Calculated properties

| Crystal | Space group | Case | Method | Remark | Result | expt. |
|---|---|---|---|---|---|---|
| V5Al | Cmmm, No. 65 | under an applied pressure of 5 GPa | rMS-RPBEl | - | density of states within about 0.2 eV of the Fermi energy 0.997 states/eV per atom | - |
| alpha-stannous sulfide | Pnma, No. 62 | biaxially strained by +1% in the (100) plane | GGA-PBEsol | doubtful: it relaxed to a cell whose proportions differ from the given one's by over 8% | softest optical mode frequency at q = 0 (negative if unstable) 39.68 cm-1; average lattice thermal conductivity at 300 K 1.907 W/(m K); mean κ_lat of the monoisotopic crystal at T = 300 K 1.938 W/(m K) | unstrained SnS (Pnma): thermal conductivity = 1.23 W/(m K) (polycrystal, 295 K, less the electrons' part, laser flash) |
| ordered Rb0.5Na0.5LiTe | P4mm, No. 99 | - | HSE06 | - | electron effective mass 0.26 m₀ | - |
| ordered Mg0.25Cd0.25Zn0.5Se | R3m, No. 160 | - | MACE-MPA-0 (machine-learned potential) | - | volume 26.2 Å3/atom | - |
| SrSbBiO6 | P312, No. 149 | +3% axial strain in the [11-20] direction | PET-OMat-S (machine-learned potential) | - | volume 16.1 Å3/atom | - |
| nitrogen(IV) oxide | P-1, No. 2 | - | LDA | - | volume 10.8 Å3/atom | NO2 (P21/c): volume = 13.54 Å³/atom (228 K, diffraction) |
| RbCdGaBr6 | P312 | - | DD-RSH-CAM | - | calculated band gap 5.31 eV | - |
| YAl2N3 | Imm2, No. 44 | - | r²SCAN | - | crystallographic density Dx 4.075 g cm⁻³; mean nearest-neighbour distance 1.943 angstrom; a-axis length 3.275 angstrom; cell length b 10.07 angstrom; unit-cell edge length c 4.568 angstrom; ⟨dNN⟩ (Y site, 4-fold coordination) 2.256 angstrom | - |
| SrCaO2 | P4/mmm | - | HSE06 | - | calculated Eg^dir 4.935 eV | - |
| Au2InGaTe4 | I-42m | - | MACE-MPA-0 (machine-learned potential) | without LO-TO splitting | highest phonon wavenumber at q = 0 (without LO–TO splitting) 176 cm-1 | - |
| ordered In0.2Ga0.4Al0.4As | R3m, No. 160 | - | r²SCAN | - | softest optical mode frequency at q = 0 (negative if unstable) 40.16 cm-1; average lattice thermal conductivity at 300 K 22.35 W/(m K); in-plane (⊥ c) lattice thermal conductivity at 300 K 27.17 W/(m K); mean κ_lat of the monoisotopic crystal at T = 300 K 22.55 W/(m K) | - |
| CsRbAgCl7 | I-4m2, No. 119 | - | LDA | doubtful | hole eff. mass (directional harmonic avg.) 0.911 m₀ | - |
| bismuth orthophosphate | Cmcm, No. 63 | - | r2SCAN+D3(BJ) | - | softest optical mode frequency at q = 0 (negative if unstable) -38.60 cm-1; mean electronic dielectric constant ε∞ 3.959; orientationally averaged refractive index in the long-wavelength limit 1.990 | - |
| Cd4Zn2Se5Te | P3m1, No. 156 | under an applied pressure of 1.5 GPa | HSE06 | - | calculated Eg^dir 0.783 eV | - |
| orthorhombic yttrium indate | - | biaxially strained by -0.8% in the (010) plane | r2SCAN+D3(BJ) | - | strain-induced change in total energy 1.352 meV/atom; mean in-plane stress (negative in compression) -2.124 GPa | - |
| MgCd2Se2Te | Cm, No. 8 | - | r2SCAN0 | - | calculated Eg^dir 2.755 eV | - |